Task: estimate the HSE result for CsCl2 in #139 (-1.5% [100] uniaxial strain, lateral dimensions fixed).
Answer: computed band-gap energy 3.33 eV

Task: estimate the evGW0@PBEsol result for Ca2BaS3 in #71.
Answer: computed band-gap energy 3.54 eV

Q: What does HSE06+D3 give for ScSCl in P-6m2?
A: The computed band-gap energy is 2.50 eV.

Task: estimate the HSE result for In5AsP2SO2 in #25.
Answer: computed band-gap energy 0.24 eV

Task: estimate the r²SCAN result for CoGaLa2O6 in #148 (lattice fixed to that of La2InGaO6).
Answer: computed band-gap energy 0.65 eV

Task: estimate the GGA-PBEsol result for AlB4N4P in R3m (+1.2% shear strain between [11-20] and [1-100]).
Answer: computed band-gap energy 0.00 eV

Q: What does DD-r²SCANH give for TaSrNO2 in #99 (lattice fixed to that of BaTaNO2)?
A: The computed band-gap energy is 3.29 eV.
Experiment gives unstrained TaSrNO2 (I4/mcm) a band gap of 2.1 eV.

Task: estimate the DD-RSH-CAM result for NaCsSe in #187.
Answer: computed band-gap energy 3.38 eV

Task: estimate the PBE0 result for CdI2-type HfS2 (under biaxial strain of +1.5% in the (0001) plane).
Answer: computed band-gap energy 2.78 eV
Measurements on unstrained HfS2 (P-3m1) find a band gap of 2.0 eV (indirect).

Task: estimate the GGA-PBEsol result for BaMg2Ge2 in I4/mmm.
Answer: computed band-gap energy 0.00 eV

Task: estimate the DD-RSH-CAM+SOC result for MoLaN3 in #26 (-0.8% [010] uniaxial strain).
Answer: computed band-gap energy 1.42 eV

Q: What does LDA (VWN) give for Ta2GeSi3 in P4mm?
A: The computed band-gap energy is 0.00 eV.
As measured, TaGe0.5Si1.5 (alloy) has a band gap of 0 eV (metallic, no gap).

Task: estimate the HSE result for PbHgCl6 in #148 (lattice fixed to that of HgSnCl6).
Answer: computed band-gap energy 1.67 eV

Q: What does r²SCAN give for Al2Sr3O6 in #139?
A: The computed band-gap energy is 2.64 eV.
In experiments on Al2Sr3O6 (Pa-3), the band gap is 6.3 eV.

Task: estimate the TPSSh result for Ba4SbICl4 in #8 (+1.5% [010] uniaxial strain).
Answer: computed band-gap energy 2.36 eV

Q: What does DD-RSH-CAM give for chalcopyrite SnCdP2 in #122?
A: The computed band-gap energy is 1.12 eV.
When SnCdP2 (I-42d) is measured, the band gap is 1.14 eV.

Task: estimate the BLYP result for CdPb4Te5 in #139.
Answer: computed band-gap energy 0.27 eV

Task: estimate the r²SCAN result for MoW3Se2Te6 in #156 (-1.2% [1-100] uniaxial strain).
Answer: computed band-gap energy 0.41 eV

Task: estimate the DFT-LDA result for PtV2Si2 in #71.
Answer: computed band-gap energy 0.00 eV

Q: What does r²SCAN+D3(BJ)-ATM give for Cs2O8IBr in #119 ((001) plane strained biaxially by +1.5%, remaining dimensions unchanged)?
A: The computed band-gap energy is 3.34 eV.

Task: estimate the HSE result for In4SnSe7 in #164.
Answer: computed band-gap energy 0.00 eV

Task: estimate the BEEF-vdW result for D019 Co3W in #194 ((10-10) plane strained biaxially by +3%, remaining dimensions unchanged).
Answer: computed band-gap energy 0.00 eV

Q: What does HSE give for Sc2LuLi3Te6 in #162?
A: The computed band-gap energy is 1.37 eV.

Task: estimate the HSE06+D3(BJ) result for CoS in P4/nmm (remark: doubtful: it relaxed to a cell whose proportions differ from the given one's by over 8%).
Answer: computed band-gap energy 0.00 eV

Task: estimate the optB88-vdW result for Pt2Mo5Nb in #115.
Answer: computed band-gap energy 0.00 eV

Q: What does mBEEF give for Ti2ZrNi in P4/mmm?
A: The computed band-gap energy is 0.00 eV.

Q: What does HSE give for MoNaLiSe4 in #82?
A: The computed band-gap energy is 1.75 eV.

Q: What does GGA-PBEsol give for ZnBa2O2BrCl in #8?
A: The computed band-gap energy is 3.85 eV.

Task: estimate the r²SCAN result for K2AuBr3Cl in Amm2.
Answer: computed band-gap energy 0.00 eV

Task: estimate the HSE result for Fe3Co2 in #12 (under biaxial strain of -2.4% in the (001) plane).
Answer: computed band-gap energy 0.00 eV

Task: estimate the GGA-PBEsol result for Ag2Se in Cmcm.
Answer: computed band-gap energy 0.00 eV
As measured, Ag2Se (P212121) has a band gap of 0.15 eV.

Task: estimate the WC result for Ta3Sn in Pm-3n.
Answer: computed band-gap energy 0.00 eV
Experiment gives it a band gap of 0 eV (A15, a metal, no gap).